Computed values

A two-dimensional (2D) nanosheet of In₄TeSeS₂ in #8 (1L) was studied in LDA (remark: doubtful), where its conduction band minimum below the vacuum level equals 4.83 eV.
Within GGA-PBE, the point defect V(O) (q = 0) in CuBiOTe in #129 (32-atom supercell) is found to have a mean radial shift ⟨Δr⟩ of the defect's first neighbours (negative if inward) of -0.010 Å and a largest atomic shift in the host crystal of 0.253 Å.
Within GGA-PBEsol, the (010) surface of Ag₂GeS₃ in #36 (10.6 Å thick film) is found to have a calculated smallest direct gap of 1.014 eV. Measurements on bulk Ag2GeS3 (Cmc21) find a smallest direct gap of 2.13 eV (powder, UV-vis diffuse reflectance).
The (11-20) surface of PbSnSTe in #160 (6.5 Å thick film) was studied in GGA-PBEsol, where its conduction band minimum below the vacuum level equals 4.07 eV.
The (001) surface of rock-salt magnesium monoxide (4.2 Å thick film) was studied in PW91, where its calculated smallest direct gap equals 3.309 eV. As measured, bulk MgO (Fm-3m) has a band gap of 7.8 eV (direct).
Within EAM (force field), ordered W₀.₂₅Mo₀.₇₅ in #65 is found to have an average volume per atom of 15.7 Å3/atom.
AlZr in #187 was studied in GGA-PBE, where its formation energy per atom equals -0.24 eV per atom. In the lab, AlZr (Cmcm) shows a formation enthalpy of -106 kJ/mol (Knudsen effusion).
Within MACE-MPA-0 (machine-learned potential), the point defect S(O) (4-fold site) in ordered Hg₀.₅Zn₀.₅O in #156 (1/18 substitution) is found to have a substitution energy E_sub of 0.78 eV.